DFT results

FeCo2NiB2 (space group #8), biaxial ε_∥ = +1%, (001) plane by PBE -> mean density of states in a window of roughly ±0.2 eV centred on E_F 1.023 states/eV per atom, spin polarization around the Fermi energy -53.32 %, maximum site-projected spin moment 2.103 μB, strain energy per atom 1.323 meV atom⁻¹, average of the two in-plane principal stresses (tension taken as positive) 3.013 GPa
TaWC2 (space group C2/m), -2.25% biaxial strain in the (001) plane by LDA -> mean density of states in a window of roughly ±0.2 eV centred on E_F 0.352 states/eV per atom, strain energy per atom 25.71 meV atom⁻¹, average of the two in-plane principal stresses (tension taken as positive) -17.74 GPa
LuNaSSe (space group #109), under uniaxial strain of +1.5% in the [110] direction by r²SCAN+D3(BJ)-ATM -> computed smallest valence-to-conduction band gap at the same k-point 2.270 eV
S (space group #152) by PET-MAD-S 1.6+D3(BJ) (machine-learned potential) -> G_H 7.15 GPa, VRH-averaged elastic modulus E 18.39 GPa, elastic stiffness coefficient c11 12.91 GPa, elastic stiffness coefficient c12 4.82 GPa, elastic stiffness coefficient c13 9.33 GPa, elastic stiffness coefficient c33 105.3 GPa; vs measured: S (Fddd): Young's modulus 19.5 GPa; S (orthorhombic, Fddd): shear modulus 5.3 GPa (single crystal, 298 K, isotropic average)
alpha-NaS (space group P-62m), -2% biaxial strain in the (0001) plane by HSE06@PBE -> computed bandgap 1.83 eV
Li2Hf2O5 (space group P4/mmm) by revTPSS -> electron effective mass 0.49 m0
MoGeC2 (space group #156), under uniaxial strain of +4.5% in the [0001] direction by PBEsol -> a 3.150 angstrom, c-axis length 11.64 angstrom, density 6.391 g/cm^3, nearest-neighbor distance averaged over all atoms 1.999 angstrom, shortest Mo–X distance (X in the first shell) 2.033 angstrom, d_max from Mo to its first coordination shell 2.123 angstrom
LuY2N3 (space group #164) by PBEsol -> elastic stiffness coefficient c44 139.7 GPa, Hill-averaged Poisson ratio 0.194, polycrystalline longitudinal elastic wave velocity v_l 6.764 km s⁻¹, S-wave velocity of the polycrystalline material 4.167 km s⁻¹, Debye temperature (elastic) 569.9 K
NbRu2Al (space group P4/mmm) by PBE -> V/N 14.8 Å^3/atom; vs measured: NbRu2Al (Fm-3m): volume 14.43 Å³/atom (diffraction)
Ta (space group #229), biaxial ε_∥ = +3%, (110) plane by r2SCAN -> mean density of states in a window of roughly ±0.2 eV centred on E_F 1.364 states/eV per atom, average Fermi velocity 5.713 10⁵ m/s, average of the two in-plane principal stresses (tension taken as positive) 6.813 GPa
VO2 (space group #139) by PET-OMat-S (machine-learned potential) -> V/N 24.8 Å^3/atom; vs measured: VO2 (P21/c): volume 9.79 Å³/atom (diffraction)
NaPb (space group #123) by LDA+SOC (remark: doubtful) -> average Fermi velocity 8.158 10⁵ m/s
TaNbFe4Al2 (space group R-3m) by MACE-MPA-0 (machine-learned potential) -> formation energy -0.40 eV/atom
Ga4PN3 (space group #215) by AM05 -> formation energy -0.38 eV/atom
RuCo2 (space group P-3m1) by PBEsol (remark: not the ground state) -> density 10.54 g/cm^3, nearest-neighbor distance averaged over all atoms 2.471 angstrom, a 2.554 angstrom, c-axis length 6.105 angstrom, mean bond length between the Ru site and its 12 nearest neighbours 2.554 angstrom
B2 CoTi (space group Pm-3m) by PBE -> V/N 13.3 Å^3/atom
Mg3Cd2Zn3O8 (space group P3m1) by MACE-MPA-0 (machine-learned potential) -> V/N 13.4 Å^3/atom
α-Bi2SeO5 (space group Aem2), +1.5% uniaxial strain along [001] by HSE06@PBE -> computed bandgap 3.89 eV
CuZn2O3 (space group P3m1) by LDA -> mean density of states in a window of roughly ±0.4 eV centred on E_F 0.438 states/eV per atom
PbCaCd2O4 (space group P4/mmm) by MACE-MPA-0 (machine-learned potential) -> min. optical phonon freq. at Γ (imag. as negative) -160.2 1/cm
Zn2PbSn (space group #6) by LAK -> mean density of states in a window of roughly ±0.2 eV centred on E_F 0.367 states/eV per atom, average Fermi velocity 11.81 10⁵ m/s
Zn4P2S (space group #123) by MACE-MPA-0 (machine-learned potential) -> G_H 26.71 GPa, VRH-averaged elastic modulus E 70.57 GPa, elastic stiffness coefficient c11 106.7 GPa, elastic stiffness coefficient c12 49.77 GPa, elastic stiffness coefficient c13 39.25 GPa, elastic stiffness coefficient c33 122.1 GPa
SiC (space group #225), at the lattice parameters of GeC by LDA+SOC -> mean density of states in a window of roughly ±0.2 eV centred on E_F 0.345 states/eV per atom, average Fermi velocity 6.168 10⁵ m/s
AgGaSeTe (space group R3m) by PBE+D3(BJ) -> mean density of states in a window of roughly ±0.2 eV centred on E_F 0.634 states/eV per atom, average Fermi velocity 4.943 10⁵ m/s
Hf4SSe6Te (space group #156) by r2SCAN -> mean density of states in a window of roughly ±0.4 eV centred on E_F 0.095 states/eV per atom
Cd2Zn3S3Se2 (space group R3m), +3% uniaxial strain along [0001] by AM05+U -> computed smallest valence-to-conduction band gap at the same k-point 1.268 eV
MoRuN (space group I-4m2), at 4 GPa by PET-OMat-S (machine-learned potential) -> V/N 11.7 Å^3/atom
cubic Na3SbSe4 (space group I-43m) by MACE-MPA-0 (machine-learned potential) -> formation energy -0.75 eV/atom
InScAl2N4 (space group #156) by HSE06 -> computed bandgap 2.68 eV
Bi6TeSe5 (space group #156), under biaxial strain of -1.5% in the (0001) plane, other dimensions fixed by GFN1-xTB (tight binding) -> strain energy per atom 5.622 meV atom⁻¹, average of the two in-plane principal stresses (tension taken as positive) -2.284 GPa
SnGe3Te4 (space group #12) by PET-OMAD-S (machine-learned potential) -> G_H 29.89 GPa, VRH-averaged elastic modulus E 73.96 GPa, Hill-averaged Poisson ratio 0.237, polycrystalline longitudinal elastic wave velocity v_l 3.640 km s⁻¹, S-wave velocity of the polycrystalline material 2.137 km s⁻¹, Debye temperature (elastic) 235.5 K; vs measured: Ge0.75Sn0.25Te (alloy, R3m): longitudinal speed of sound 3 km/s (resonant ultrasound spectroscopy), transverse speed of sound 1.6 km/s (resonant ultrasound spectroscopy); SnGe3Te4 (alloy, R3m): shear modulus 16.5 GPa (resonant ultrasound spectroscopy at room temperature), Young's modulus 42.9 GPa (resonant ultrasound spectroscopy at room temperature), Poisson's ratio 0.29 (resonant ultrasound spectroscopy at room temperature)
Ni2HgSn (space group #164) by PBEsol -> density 10.78 g/cm^3, nearest-neighbor distance averaged over all atoms 2.601 angstrom, a 5.187 angstrom, c-axis length 8.658 angstrom